DFT results

Within PBE, SrMgSiS4 in Ama2 is found to have a net magnetic moment of 0.00 μB per atom.
TlCoF3 in Pm-3m was studied in r2SCAN+U, where its net magnetic moment equals 0.00 μB per atom.
Within r2SCAN+rVV10, NaCu2VSe4 in P1 is found to have a net magnetic moment of 0.00 μB per atom.
ZrSnO4 in P2/c was studied in r2SCAN, where its net magnetic moment equals 0.00 μB per atom.
Within PBE, ThSe2 in Pnma is found to have a net magnetic moment of 0.00 μB per atom.
Within PBE, KMnP in P4/nmm is found to have a net magnetic moment of 0.00 μB per atom.
Within HSE06, CsLaTiO4 in P21 is found to have a net magnetic moment of 0.00 μB per atom.
Within r2SCAN+D4, GeS2Br6F6 in P-1 is found to have a net magnetic moment of 0.00 μB per atom.
Within r2SCAN, La2Ni12Zn2Al3 in R32 is found to have a net magnetic moment of 0.00 μB per atom.
LiNiScAsO6 in R3 was studied in r2SCAN+U (remark: the magnetic order is undecided), where its net magnetic moment equals 0.10 μB per atom.
Within vdW-DF3-opt2, PdSeS in Pca21 is found to have a net magnetic moment of 0.00 μB per atom.
FeNi in Pm-3m was studied in r2SCAN, where its net magnetic moment equals 1.90 μB per atom. In experiments on Fe0.5Ni0.5 (alloy, Fm-3m), the saturation moment per atom is 1.65 μB (magnetisation).
BaPd2Sb2 in I4/mmm was studied in r2SCAN, where its net magnetic moment equals 0.00 μB per atom.
Within PBE, α-B2O3 is found to have a net magnetic moment of 0.00 μB per atom.
Be2AlF7 in I4/mmm was studied in r2SCAN, where its net magnetic moment equals 0.00 μB per atom.
BeB2O4 in P21 was studied in PBE, where its net magnetic moment equals 0.00 μB per atom.
Within r2SCAN, Ce2FeZn6 in Fm-3m is found to have a net magnetic moment of 0.00 μB per atom.
β-Ag2Te in P21/c was studied in PBEsol, where its net magnetic moment equals 0.00 μB per atom.
CoMoO(PO4) in Pnma was studied in r2SCAN+U, where its net magnetic moment equals 0.00 μB per atom.
Within r2SCAN+rVV10, CsTlSn2Se6 in P1 is found to have a net magnetic moment of 0.00 μB per atom.
Na3H2(BH4) in Cmc21 was studied in r2SCAN, where its net magnetic moment equals 0.00 μB per atom.
Within PBE, KAgF4 in I4/mcm is found to have a net magnetic moment of 0.00 μB per atom.
BeCO3 in P212121 was studied in r2SCAN, where its net magnetic moment equals 0.00 μB per atom.
RbLaS2 in P-3m1 was studied in r2SCAN, where its net magnetic moment equals 0.00 μB per atom.